We ran r2SCAN meta-GGA on ordered Ba0.5Sr1.5PuN3 (#12) and found that its volume is 17.8 Å³ per atom.
When Ag2Mo3O10 (#12) is calculated with r2SCAN meta-GGA, the volume is 15.4 Å³ per atom.
We ran r2SCAN meta-GGA on Ir5ZnGa4 (#123) and found that its volume is 13.8 Å³ per atom.
We ran r2SCAN meta-GGA on Sc3CoNi2 (#65) and found that its volume is 15.6 Å³ per atom.
We ran r2SCAN+rVV10 on C16H36Ag2N8O8 (#2) and found that its volume is 8.0 Å³ per atom.
When SrGa2O(BO3)2 (R32) is calculated with r2SCAN meta-GGA, the volume is 14.6 Å³ per atom. Measurements on SrGa2O(BO3)2 (Cmcm) find a volume of 11.67 Å³/atom (diffraction).
When Y2Ir2Ga (#71) is calculated with r2SCAN meta-GGA, the volume is 20.1 Å³ per atom.
We ran r2SCAN meta-GGA on Rb2KF3 (#71) and found that its volume is 21.2 Å³ per atom.
We ran r2SCAN meta-GGA on Ti2Co3Ni3 (Pmmm) and found that its volume is 11.4 Å³ per atom.
When Ba2Au4GeSb3 (#115) is calculated with r2SCAN+rVV10, the volume is 25.3 Å³ per atom.
We ran r2SCAN+rVV10 on C3H8N10O4 (#2) and found that its volume is 9.1 Å³ per atom. Experimentally, it has a volume of 9.96 Å³/atom (163 K, diffraction).
We ran r2SCAN meta-GGA on MnCo2 (Cmcm) and found that its volume is 11.7 Å³ per atom.